| Formula | Space group | Case | Theory | Remark | Result | experiment |
|---|---|---|---|---|---|---|
| ordered AlTe0.5Se0.5 | - | freestanding sheet | WC | doubtful | electron affinity 3.7 eV | - |
| BiSb3Se3Te3 | - | neutral antisite Se on the Te sublattice (Se_Te) (site 3 of 3) in a sheet, simulation box of 20 atoms | GGA-PBE | doubtful | ionization energy 5.2 eV | - |
| GeSb2Se2Te2 | R3m | - | HSE | - | calculated widest gap near the Fermi level 0.581 eV; calculated gap between filled and empty levels 0.581 eV | - |
| α-AlRbF4 | P4/mbm | - | GGA-PBE | - | lattice constant a 5.215 Å; lattice constant c 6.415 Å | a = 5.123, c = 6.282 Å (diffraction) |
| InBi2SbTe6 | - | neutral missing Te atom (v_Te) (next to 1 Bi and 2 Sb) in a sheet, simulation box of 20 atoms | PBE0@PBE | doubtful | ionization energy 4.9 eV | - |
| Al2GaLi3O6 | C2/m | Pb on the Al site (Pb_Al), 1 in every 6 substituted | LAK | - | net spin moment of the cell 1 μB; largest spin moment on one atom 0.215 μB | - |
| AlCl3 | C2/m | freestanding sheet, 3L | PBE0@PBE | - | ionization energy 9.2 eV | - |
| InAl2P3 | P3m1 | Zn substituting for Al (site 1 of 2), 1 in 8 | GGA-PBEsol | - | calculated widest gap near the Fermi level 1.230 eV; calculated gap between filled and empty levels 0.000 eV | - |
| WO3 | P-421m | - | HSE | - | calculated widest gap near the Fermi level 2.172 eV; calculated gap between filled and empty levels 2.172 eV | WO3 (P21/c): band gap = 2.7 eV (indirect) |
| WNb3Hf2N6 | P3m1 | Ta on the Nb site (Ta_Nb) (site 1 of 3), doped with 16.7% tantalum | GGA-PBEsol | - | density of states within about 0.4 eV of the Fermi level 0.314 states/eV per atom | - |
| CoSi2 | - | (110) slab, approximately 10 Å thick | WC | - | work function 4.7 eV | - |
| NiCoRu2 | Pmmm | - | GGA-PBEsol | - | density of states within about 0.4 eV of the Fermi level 1.321 states/eV per atom; spin polarisation near the Fermi level -6.07 %; largest spin moment on one atom 0.978 μB | - |
| antifluorite Li2Se | Fm-3m | - | MS2 | - | volume 18 Å³ per atom | volume = 18.05 Å³/atom (diffraction) |
| α-Al2O3 | R-3c | (0001) slab, film thickness 6.5 Å | GGA-PBEsol | - | electron affinity 2.0 eV | Al2O3 (phase not stated): electron affinity = 1 eV |
| SiH | P-3m1 | freestanding sheet, 2L | r2SCAN+D3(BJ) | - | height between the outermost atoms 8.662 Å | - |
| ordered Cd0.5Hg0.5S | - | (11-20) slab, approximately 8 Å thick | revPBE | - | ionization energy 5.8 eV | - |
| ordered Na1.5Li1.5Bi | P-6m2 | (11-20) slab, film thickness 13.0 Å | GGA-PBE | - | calculated smallest direct gap 0.209 eV | - |
| Au3Na | Fm-3m | - | PET-OMat-S (machine-learned potential) | - | highest zone-centre vibration of the computed cell 215.2 cm⁻¹ | - |
| K2GeAs2 | Ibam | neutral missing Ge atom (v_Ge), simulation box of 30 atoms | r²SCAN | - | mean outward shift of the defect site's first shell of neighbours 0.062 Å; largest shift of a host atom 0.178 Å | - |
| MnSe | P-3m1 | neutral O interstitial defect (O_i), 36-atom host supercell, Se-rich regime | GGA-PBE | doubtful: it includes the strain energy of another functional's geometry | formation energy 0.4 eV | - |
| WC-type WN | - | (11-20) slab, film thickness 5.7 Å | DFT-LDA | - | work function 4.5 eV | WN (phase not stated): work function = 5 eV |
| NbMoS3Se | P3m1 | - | DFT-LDA | - | density of states within about 0.4 eV of the Fermi level 0.364 states/eV per atom | - |
| ordered GaTe0.5Se0.5 | R3m | freestanding sheet, 2L | MACE-MPA-0+D3(BJ) (machine-learned potential) | - | cleavage energy 0.4 J/m² | - |
| In | Fm-3m | (110) surface, 9.8 Å film | DFT-LDA | - | surface energy 0.5 J/m² | In (I4/mmm): mean surface energy = 0.63 J/m² (generally measured just below melting point) |